1. Ba2TbNbO6 [I4/m]: BLYP enthalpy of formation -3.22 eV atom⁻¹
2. WOCl4 [I4]: PBE+U enthalpy of formation -1.25 eV atom⁻¹ [expt.: formation enthalpy -161.7 kcal/mol, or -1.169 eV/atom]
3. Cd4As2I3 [Pa-3]: GGA-PBE enthalpy of formation -0.37 eV atom⁻¹
4. tetragonal Ni3P, structure relaxed at the r²SCAN level: RPA enthalpy of formation -0.36 eV atom⁻¹ [expt.: formation enthalpy -50.2 kcal/mol (298 K)]
5. HoAu2 [I4/mmm]: optB86b-vdW enthalpy of formation -0.93 eV atom⁻¹
6. rutile MgF2 [P42/mnm]: vdW-DF-cx enthalpy of formation -3.62 eV atom⁻¹ [expt.: formation enthalpy -1120 kJ/mol, or -3.88 eV/atom (298 K, thermochemical tables)]
7. PbB4O7 [Pmn21]: r²SCAN enthalpy of formation -2.42 eV atom⁻¹ [expt.: formation enthalpy -2858 kJ/mol, or -2.468 eV/atom (298 K)]
8. MoPt [Pmma]: SCAN enthalpy of formation -0.46 eV atom⁻¹
9. PtHg2 [P4/mmm]: GGA-PBE enthalpy of formation -0.07 eV atom⁻¹ [expt.: formation enthalpy -44.4 kJ/mol (quoted)]
10. xenotime YPO4: vdW-DF-cx enthalpy of formation -3.15 eV atom⁻¹
11. jamesonite Pb4FeSb6S14: LAK (remark: it relaxed far from the starting structure) enthalpy of formation -0.48 eV atom⁻¹
12. monoclinic WO3 [P21/c]: vdW-DF-cx enthalpy of formation -2.20 eV atom⁻¹ [expt.: formation enthalpy -200 kcal/mol]
13. C15 ZrZn2: vdW-DF-cx enthalpy of formation -0.32 eV atom⁻¹ [expt.: formation enthalpy -148 kJ/mol (298 K)]
14. zircon-type EuVO4: vdW-DF3-opt2 enthalpy of formation -2.92 eV atom⁻¹
15. ErAu2 [I4/mmm]: vdW-DF2 enthalpy of formation -0.95 eV atom⁻¹
16. TlBiS2 [R-3m]: BEEF-vdW enthalpy of formation -0.46 eV atom⁻¹
17. La3CuGeSe7 [P63]: rVV10 enthalpy of formation -1.40 eV atom⁻¹
18. ε-Cu3Sn [Cmcm]: r2SCAN0 enthalpy of formation -0.04 eV atom⁻¹ [expt.: Cu3Sn (phase not stated): formation enthalpy -8 kcal/mol (298 K)]
19. Nb2CAs MAX phase: GGA-PBE enthalpy of formation -0.67 eV atom⁻¹
20. Mn5Si3O12 [Ia-3d]: r2SCAN0 enthalpy of formation -2.57 eV atom⁻¹
21. 1T-PtS2: GGA-PBEsol enthalpy of formation -0.42 eV atom⁻¹ [expt.: formation enthalpy -108.8 kJ/mol, or -0.3759 eV/atom]
22. NiAs-type NiS: PBE0 enthalpy of formation -0.80 eV atom⁻¹ [expt.: formation enthalpy -92.8 kJ/mol, or -0.481 eV/atom (NiAs type, 298 K)]
23. L21 Ni2TiGa: GGA-PBEsol enthalpy of formation -0.58 eV atom⁻¹ [expt.: formation enthalpy -170 kJ/mol (298 K, direct reaction calorimetry)]
24. β-PbO2 [P42/mnm]: optB86b-vdW enthalpy of formation -0.93 eV atom⁻¹ [expt.: formation enthalpy -277 kJ/mol, or -0.957 eV/atom (tetragonal)]